## Ru6Ir (P-3m1)
r²SCAN results
atomic volume: 14 Å3/atom

## tetragonal BaO2 (No. 139), -1% (110) biaxial strain
PBE results
atomic volume: 17 Å3/atom
experimental value: unstrained BaO2 (I4/mmm): volume 16.33 Å³/atom (diffraction)

## hexagonal Ni4GeSi (No. 187), at a pressure of 2.5 GPa
AM05 results
atomic volume: 11 Å3/atom

## trigonal GeSn5 (No. 156), -1.5% axial strain in the [0001] direction
PET-OMAD-S (machine-learned potential) results
atomic volume: 32 Å3/atom

## rhombohedral PtNi intermetallic (No. 166)
PBE results
atomic volume: 14 Å3/atom

## WMo6 (R-3), -1% biaxial strain in the (0001) plane
PBEsol results
atomic volume: 15 Å3/atom

## hexagonal scandium iron germanide ScFeGe (No. 189), -1% (10-10) biaxial strain
PBE results
atomic volume: 16 Å3/atom

## CaZrC4 (P-1), +3.6% biaxial strain in the (001) plane
PBE results
atomic volume: 14 Å3/atom

## AlB7As8 (Pmm2)
optB88-vdW results
atomic volume: 20 Å3/atom

## Co2Al5 (P63/mmc)
PBEsol results
atomic volume: 13 Å3/atom
experimental value: volume 13.67 Å³/atom (diffraction)

## monoclinic AgHgPS3 (No. 9)
PBEsol results
atomic volume: 21 Å3/atom

## trigonal magnesium cadmium zinc oxide Mg3CdZn2O6 (No. 156), +2% (0001) biaxial strain
PBE results
atomic volume: 13 Å3/atom

## ScLaAl2O6 (P-3m1)
PBEsol results
atomic volume: 12 Å3/atom

## tetragonal GeSi3 (No. 115)
GFN1-xTB (tight binding) results
atomic volume: 23 Å3/atom

## monoclinic aluminum antimonide AlSb (No. 8), space group Cm before optimization
PET-MAD-S 1.6 (machine-learned potential) results
atomic volume: 23 Å3/atom
experimental value: AlSb (F-43m): volume 28.86 Å³/atom (diffraction)

## W2SeTe3 (P3m1), -2.4% uniaxial strain along [11-20]
rev-vdW-DF2 results
atomic volume: 24 Å3/atom

## hexagonal In4O4SeS (No. 187)
AM05 results
atomic volume: 16 Å3/atom

## trigonal indium scandium nitride InScN2 (No. 156)
LAK results
atomic volume: 15 Å3/atom

## rhombohedral InBNSb (No. 160)
PET-MAD-S 1.6 (machine-learned potential) results
atomic volume: 17 Å3/atom

## AgBiS2 (R-3m), +2.4% uniaxial strain along [11-20]
PBEsol results
atomic volume: 21 Å3/atom
experimental value: unstrained AgBiS2 (P-3m1): volume 22.79 Å³/atom (diffraction)

## PtNi7Si8 (Cm), at 7.5 GPa
GFN1-xTB (tight binding) results
remark: doubtful: it relaxed to a cell whose proportions differ from the given one's by over 8%
atomic volume: 13 Å3/atom

## tetragonal FePt2Ni9 intermetallic (No. 123)
PBEsol results
atomic volume: 11 Å3/atom

## ε-FeSi
PBE results
atomic volume: 11 Å3/atom

## trigonal yttrium scandium gallium nitride Y3Sc2GaN6 (No. 156), +1.6% (11-20) biaxial strain
MACE-MPA-0 (machine-learned potential) results
atomic volume: 13 Å3/atom

## gahnite (ZnAl2O4), +1.5% axial strain in the [111] direction
rigid-ion Morse (force field) results
atomic volume: 9 Å3/atom
experimental value: unstrained ZnAl2O4 (Fd-3m): volume 9.44 Å³/atom (diffraction)

## hexagonal SbNbC2 (No. 186)
PBE results
atomic volume: 20 Å3/atom

## Hg4Zn4S5Se3 (Cm), +2% uniaxial strain along [100]
WC results
atomic volume: 23 Å3/atom

## orthorhombic TaCoNi2Al2 intermetallic (No. 38)
MACE-MPA-0 (machine-learned potential) results
remark: doubtful: it relaxed to a cell whose proportions differ from the given one's by over 8%
atomic volume: 13 Å3/atom

## Cd2HfTiO6 (R3), +1% biaxial strain in the (0001) plane
PBEsol results
atomic volume: 12 Å3/atom

## hexagonal Au2GaBSi2 (No. 187)
PBEsol results
atomic volume: 16 Å3/atom

## monoclinic PtNiGeSi (No. 11), -0.75% (100) biaxial strain
PET-OMAD-S (machine-learned potential) results
atomic volume: 14 Å3/atom

## rhombohedral HgZnSeTe (No. 160)
PET-MAD-S 1.6 (machine-learned potential) results
atomic volume: 29 Å3/atom